Computed values

HSE06+BSE predicts that MgLa2SiO6 [No. 12] has a refractive index at 589 nm with excitons of 2.146.
MACE-MPA-0 (machine-learned potential) predicts that Ba2ScAlO5 [No. 74] has a bulk modulus of 106 GPa.
OFR2 gives Cu2Ag2SnSb [No. 99] an energy of formation of 0.08 eV per atom.
rVV10 predicts that Se2F [No. 12] has an energy of formation of -0.63 eV per atom.
rVV10 predicts that PtPdS4 [No. 14] (using the PtPdSe4 cell parameters) has a density of states within about 0.4 eV of the Fermi level of 0.229 states/eV per atom.
PBEsol predicts that VFeSb [No. 194] (-3% uniaxial deformation along [1-100]) (remark: doubtful) has a net moment of 0.11 μB per atom.
HSE06 predicts that In4SiGe3O14 [No. 166] has a theoretical smallest direct gap of 3.172 eV.
N12 predicts that Hf3Zr3As3P2N [No. 8] has a volume of 17.0 Å³ per atom.
TASK gives InGaB2N4 [Amm2] a theoretical smallest direct gap of 2.720 eV.
MS1 predicts that Cs3Au2I [No. 71] has a volume of 55.1 Å³ per atom.
PBEsol predicts that L12 FePt3 (uniaxial ε_[110] = +3%, ε⊥ = 0) (remark: not the ground state; without LO-TO splitting) has a top optical phonon of 184 cm⁻¹.
rVV10 gives NiGa2O4 (nickel gallium oxide) [No. 164] an energy of formation of -1.58 eV per atom.
HSE06 gives CsRbTe [No. 129] ((001) biaxial strain, ε∥ = +3%, ε⊥ = 0) a theoretical smallest direct gap of 2.532 eV.
PBEsol+D3 gives Ca3Ga2As4 [C2/c] a volume of 23.3 Å³ per atom.
PBEsol predicts that Ba2ZnSeO6 [No. 225] has a bulk modulus of 131 GPa.
N12-SX predicts that Ca3Mg3Zn2 [No. 189] has a density of states within about 0.2 eV of the Fermi level of 0.506 states/eV per atom.
PBEsol predicts that TiPtAu [No. 129] has a density of states within about 0.2 eV of the Fermi level of 0.421 states/eV per atom, a Drude plasma energy (mean over directions) of 3.798 eV, a Drude plasma energy (in the basal plane) of 4.182 eV, a Drude plasma energy (along c) of 2.880 eV, a resistivity times mean free path, ρλ (mean over directions) of 16.24 10⁻¹⁶ Ω m² and a resistivity times mean free path, ρλ (in the basal plane) of 13.98 10⁻¹⁶ Ω m².
r2SCAN-L gives Sr2Au3Ge [No. 166] ((0001) plane strained biaxially by -0.75%) a volume of 23.0 Å³ per atom.
PBEsol gives InPS3Se [No. 1] a theoretical smallest direct gap of 2.092 eV.
HSE06 gives Rb2LiRhBr6 [No. 164] (+1% uniaxial deformation along [11-20]) a theoretical band gap of 2.79 eV.
PET-OMat-S (machine-learned potential) predicts that Al3AsSb2 [Imm2] has a lowest optical phonon at the zone centre (negative if imaginary) of 65.47 cm⁻¹, a mean lattice thermal conductivity at 300 K of 31.35 W/(m K) and a mean lattice thermal conductivity at 300 K with a single isotope of each element of 31.92 W/(m K).
PET-OMAD-S (machine-learned potential) gives Hg3MgS4 [No. 215] a shear modulus (Hill average) of 15.63 GPa, a Young's modulus (Hill average) of 43.01 GPa, an elastic constant C11 of 68.80 GPa, an elastic constant C12 of 52.29 GPa, an elastic constant C44 of 23.92 GPa and a Poisson's ratio (Hill average) of 0.376.
r2SCAN gives K2CdBr2Cl2 [No. 12] ((001) plane strained biaxially by -2.25%) an energy relative to the unstrained cell of 2.486 meV/atom and a mean in-plane stress, positive in tension of -0.588 GPa.
HSE06 gives Ga2SbTe3Se [No. 8] a theoretical band gap of 0.00 eV.
HSE06 gives Cd5SSeTe3 [R3m] an energy of formation of -0.64 eV per atom.
Measurements on Pt2Si (I4/mmm) find a resistivity of 35.2 μΩ cm (film, 295 K, four-point probe). r2SCAN gives tetragonal diplatinum silicide (+1% uniaxial deformation along [001]) a resistivity at 300 K of 4.2 μΩ cm.
PBEsol gives TaNbCu3Al3 [No. 99] an elastic constant C33 of 206.5 GPa, an elastic constant C44 of 77.17 GPa, a Poisson's ratio (Hill average) of 0.297, a longitudinal speed of sound in a polycrystal of 5.539 km/s, a transverse speed of sound in a polycrystal of 2.978 km/s and an elastic Debye temperature of 406.1 K.
PBEsol predicts that Na2Li3InO4 [No. 5] has an energy of formation of -1.55 eV per atom.
As measured, unstrained Fe3Pt (Pm-3m) has an ordered moment of 2.7 μB (for Fe). LDA gives L12 Fe3Pt [No. 221] ((111) biaxial strain, ε∥ = +3%, ε⊥ = 0) a density of states within about 0.2 eV of the Fermi level of 1.798 states/eV per atom, a mean Fermi velocity of 2.549 10⁵ m/s, a spin polarisation near the Fermi level of 32.03 % and a largest spin moment on one atom of 1.512 μB.
PET-OMat-S (machine-learned potential) gives Rh2Pd3 [I4/mmm] an elastic constant C44 of 99.83 GPa, a Poisson's ratio (Hill average) of 0.329, a longitudinal speed of sound in a polycrystal of 4.896 km/s, a transverse speed of sound in a polycrystal of 2.473 km/s and an elastic Debye temperature of 336.4 K.
r2SCAN-L predicts that TiNbSi4 [No. 2] (remark: doubtful: it includes the strain energy of another functional's geometry) has an energy of mixing from NbSi2 and TiSi2 in the Cmcm structure of 6.022 meV/atom.
vdW-DF3-opt2 predicts that Cd2Sn2S3Te [No. 38] has a volume of 24.3 Å³ per atom.